## Rb2SbCl6 (Fm-3m), Br_Cl, site fraction 1/24
DFT (PBEsol) results
lattice parameter a: 10.13 Å
average distance from the dopant site to its nearest neighbor: 2.677 Å
relative change in volume per atom: 0.893 %

## Mo2S3Se (P3m1), F_S (site 2 of 3), site fraction 1/12
PBE+D3(BJ) results
lattice parameter a: 3.170 Å
lattice parameter c: 12.20 Å
mean dopant–neighbour distance over the 3 closest atoms: 2.290 Å
relative change in volume per atom: -0.924 %

## FeB-type thorium monosilicide
DFT (r2SCAN) results
lattice parameter a: 7.972 Å
b-axis lattice constant: 4.136 Å
lattice parameter c: 5.919 Å
measured: a = 7.88, b = 4.15, c = 5.89 Å (diffraction, on the paper's own axes)

## AgPAsI (Pmm2), Si_As, site fraction 1/8
DFT (PBEsol) results
lattice parameter a: 3.536 Å
b-axis lattice constant: 4.287 Å
lattice parameter c: 6.032 Å
average distance from the dopant site to its nearest neighbor: 2.313 Å
relative change in volume per atom: -0.368 %

## gallium monoarsenide, Si_As, site fraction 1/16
DFT (PBE) results
lattice parameter a: 5.741 Å
mean dopant–neighbour distance over the 4 closest atoms: 2.410 Å
relative change in volume per atom: -0.337 %

## BaSrMg2, (010) surface slab, thickness: approx. 8 Å, indexing: ordered cell
DFT (PBE) results
lattice parameter a: 6.201 Å
b-axis lattice constant: 13.39 Å
mean distance to the closest neighbouring atom: 3.290 Å
thickness t measured between outermost atomic centres: 6.301 Å

## Li2CrO3 (C2/c)
DFT (PBE) results
lattice parameter a: 9.022 Å
b-axis lattice constant: 5.796 Å
lattice parameter c: 5.319 Å
ρ: 3.095 g cm⁻³
mean distance to the closest neighbouring atom: 1.851 Å
lattice parameter β (conventional cell): 118.5 deg

## WMoSe2Te2 (P3m1)
r2SCAN+rVV10 results
lattice parameter a: 3.415 Å
lattice parameter c: 27.37 Å

## InAlN2 (I-42d)
DFT (PBE) results
lattice parameter a: 4.745 Å
lattice parameter c: 9.276 Å
ρ: 5.401 g cm⁻³
mean distance to the closest neighbouring atom: 1.980 Å
minimum interatomic distance: 1.912 Å

## aluminum orthotantalate (I4_1md), Zn_Al, site fraction 1/6
DFT (PBE) results
lattice parameter a: 6.577 Å
lattice parameter c: 5.999 Å
mean dopant–neighbour distance over the 6 closest atoms: 2.097 Å
relative change in volume per atom: 1.964 %

## TaMoCN (P-6m2)
DFT (r2SCAN) results
lattice parameter a: 2.942 Å
lattice parameter c: 11.48 Å
ρ: 11.69 g cm⁻³
mean distance to the closest neighbouring atom: 2.195 Å
minimum interatomic distance: 2.176 Å

## Sn4S3Se4Te (P3m1)
r2SCAN+D3(BJ) results
lattice parameter a: 3.791 Å
lattice parameter c: 24.80 Å

## Ge2Sb4SeTe7 (P1)
r2SCAN+rVV10 results
lattice parameter a: 4.215 Å
b-axis lattice constant: 7.285 Å
lattice parameter c: 14.14 Å

## InGaO3 (R32), Sn substituting for In, 1 in 8
DFT (PBEsol) results
lattice parameter a: 5.297 Å
lattice parameter c: 13.97 Å
mean dopant–neighbour distance over the 6 closest atoms: 2.112 Å
relative change in volume per atom: 0.922 %

## InGa3Se2S2 (P3m1), Sn_In, site fraction 1/4
PBE+D3(BJ) results
lattice parameter a: 3.757 Å
lattice parameter c: 15.93 Å
mean dopant–neighbour distance over the 4 closest atoms: 2.619 Å
relative change in volume per atom: 0.544 %

## ThRhAl (P31m), Pt_Rh (next to 6 Al and 3 Th), site fraction 1/9
DFT (r2SCAN) results
lattice parameter a: 7.187 Å
lattice parameter c: 4.145 Å
mean dopant–neighbour distance over the 9 closest atoms: 2.788 Å
relative change in volume per atom: 0.381 %

## In8N7As (Cm), Zn_In (site 8 of 8), x_Zn = 12.5%
DFT (PBE) results
lattice parameter a: 26.24 Å
b-axis lattice constant: 3.547 Å
lattice parameter c: 6.297 Å
mean dopant–neighbour distance over the 4 closest atoms: 2.343 Å
relative change in volume per atom: 2.433 %

## Bi2InSbS6 (Cm)
PBE+D3(BJ) results
lattice parameter a: 14.46 Å
b-axis lattice constant: 3.804 Å
lattice parameter c: 8.635 Å
ρ: 5.947 g cm⁻³
mean distance to the closest neighbouring atom: 2.574 Å
lattice parameter β (conventional cell): 95.11 deg

## rhombohedral potassium metaniobate
DFT (r2SCAN) results
lattice parameter a: 5.681 Å
lattice parameter c: 6.985 Å

## Ti2Ga2SnGe (P4mm), Cd substituting for Sn, 1 in 4
DFT (PBEsol) results
lattice parameter a: 4.015 Å
lattice parameter c: 6.518 Å
mean dopant–neighbour distance over the 9 closest atoms: 2.812 Å
relative change in volume per atom: -0.763 %

## ZnGaAlO4 (Imma), In_Zn, site fraction 1/4
DFT (r2SCAN) results
lattice parameter a: 5.821 Å
b-axis lattice constant: 5.921 Å
lattice parameter c: 8.331 Å
mean dopant–neighbour distance over the 4 closest atoms: 2.086 Å
relative change in volume per atom: 3.937 %

## SnSi2Ge3 (P3m1), In_Si (site 2 of 2), site fraction 1/8
DFT (PBEsol) results
lattice parameter a: 4.075 Å
lattice parameter c: 10.06 Å
mean dopant–neighbour distance over the 4 closest atoms: 2.571 Å
relative change in volume per atom: 1.964 %

## CdS (I-4m2), Mn substituting for Cd, under +2% of biaxial strain in the (001) plane, 25% Mn
DFT (PBE) results
lattice parameter a: 4.275 Å
lattice parameter c: 5.522 Å
mean dopant–neighbour distance over the 4 closest atoms: 2.431 Å
relative change in volume per atom: -4.061 %

## Cd2MoWO8 (P2)
DFT (r2SCAN) results
lattice parameter a: 5.056 Å
b-axis lattice constant: 5.899 Å
lattice parameter c: 5.073 Å